* Ge2Si3Sn [No. 156]: PET-OMat-S (machine-learned potential) softest optical mode frequency at q = 0 (negative if unstable) 53.38 1/cm
* AgBePt2 [No. 225]: PBE ⟨v_F⟩ 9.977 10⁵ m/s
* Sr2AlNbO6 [P4/mmm], on the lattice of Sr2ScNbO6: LDA hole eff. mass (directional harmonic avg.) 1.348 m_0
* ClGa2Sb [No. 187]: r²SCAN density of states within about 0.2 eV of the Fermi energy 0.219 states/eV per atom
* ordered InP0.25As0.75 [No. 38]: r²SCAN aggregate shear-wave velocity V_S 2.376 km s⁻¹, Debye temperature (elastic) 260.4 K
* ordered Sn0.25Si0.75C [No. 156]: optB88-vdW average volume per atom 12.2 Å^3/atom
* Al2N3Y [No. 164]: PBE+D2 average volume per atom 12.5 Å^3/atom
* CrO4Sn [No. 14]: PBE+U average volume per atom 15.7 Å^3/atom
* CdPb5Te6 [No. 12], uniaxial strain ∥ [100]: -1%: PBEsol E_strain 0.410 meV/atom, σ (uniaxial, tension positive) -0.408 GPa
* Fe2AsI, sheet, +1% uniaxial strain in its plane, at right angles to a shortest lattice vector: rVV10 (remark: doubtful) vacuum work function 5.25 eV
* C3NZr4 [No. 166], under biaxial strain of -1.5% in the (0001) plane: revTPSS density of states within about 0.2 eV of the Fermi energy 0.177 states/eV per atom
* NbO2 [C2/m], +0.75% biaxial strain in the (001) plane: WC E_strain 1.969 meV/atom, direction-averaged in-plane stress σ_ip (positive for tension) 3.116 GPa
* Ga2HgTe4 [No. 82]: PET-OMat-S (machine-learned potential) elastic tensor component C44 21.38 GPa, Poisson's ratio ν_H in the Hill approximation 0.250, longitudinal wave velocity of the polycrystalline aggregate 2.778 km s⁻¹, aggregate shear-wave velocity V_S 1.603 km s⁻¹, Debye temperature (elastic) 163.8 K
* Ir5La [No. 191]: PBEsol average volume per atom 17.5 Å^3/atom; vs observed: volume = 17.63 Å³/atom (diffraction)
* Sr5Cd4Al [P4/mmm]: PBEsol bulk modulus B_0 35 GPa
* Si4TiV [No. 38]: PBE ΔH_f -0.42 eV per atom
* GeSi5 [No. 119], under 4 GPa pressure: PBEsol softest optical mode frequency at q = 0 (negative if unstable) 99.67 1/cm
* Br2Ca4NSb [No. 119], under 4 GPa pressure: PBEsol average volume per atom 23.8 Å^3/atom
* ordered Hf0.5Zr0.25Ti0.25N [No. 65], under 8 GPa pressure: PET-MAD-S 1.6 (machine-learned potential) average volume per atom 10.9 Å^3/atom
* Sn2WMoS8 [Pmm2], -3% biaxial strain in the (100) plane: r2SCAN+rVV10 density of states within about 0.4 eV of the Fermi energy 0.303 states/eV per atom
* ordered In0.25Sc0.5Al0.25N [No. 115], under biaxial strain of +1.5% in the (001) plane: GW (G0W0@PBE) computed VBM–CBM gap 2.63 eV
* ordered InTe0.375Se0.375S0.25 [No. 156], uniaxial strain ∥ [1-100]: +1.2%: PBE+D3(BJ) average volume per atom 31.0 Å^3/atom
* AlAsIn2N2 [No. 6], under biaxial strain of -0.8% in the (010) plane: MACE-MPA-0 (machine-learned potential) average volume per atom 17.2 Å^3/atom
* ZrS2, sheet, -1.5% uniaxial strain along a shortest lattice vector: PBE0@PBE computed VBM–CBM gap 2.71 eV